Calculated properties

TM run on SrRu2Pb2 in I4/mmm finished: average volume per atom = 24.0 Å³/atom
r2SCAN meta-GGA run on Pd9Ni2Au in P4/mmm (remark: doubtful) finished: average volume per atom = 14.7 Å³/atom
MACE-MPA-0 (machine-learned potential) run on Rb2KAs in P63/mmc, +1% biaxial strain in the (0001) plane finished: average volume per atom = 42.0 Å³/atom
PET-OMat-S (machine-learned potential) run on CoAu5In2Bi2 in P3m1, at 2 GPa finished: average volume per atom = 21.8 Å³/atom
GGA-PBEsol run on SrSnHf2O6 in P4/mmm finished: average volume per atom = 13.9 Å³/atom
r2SCAN meta-GGA run on MnIrCoSn in F-43m finished: average volume per atom = 14.7 Å³/atom
SevenNet-0 (machine-learned potential) run on Ba2InP2 in Cmc21 (remark: doubtful: it relaxed to a cell whose proportions differ from the given one's by over 8%) finished: average volume per atom = 32.2 Å³/atom
WC run on Pb6S2SeTe3 in C2/m finished: average volume per atom = 29.7 Å³/atom
r2SCAN+rVV10 run on Ni2CuAl6 in Immm finished: average volume per atom = 15.1 Å³/atom
PET-OMat-S+D3(BJ) (machine-learned potential) run on InGa7Te2Se6 in P3m1, +2.4% biaxial strain in the (0001) plane finished: average volume per atom = 27.3 Å³/atom
DFT-LDA run on Ru7Si2O12 in C2/c finished: average volume per atom = 10.1 Å³/atom
GGA-PBEsol run on NbRh in P4/mmm finished: average volume per atom = 15.4 Å³/atom; vs experiment: volume 15.38 Å³/atom (diffraction)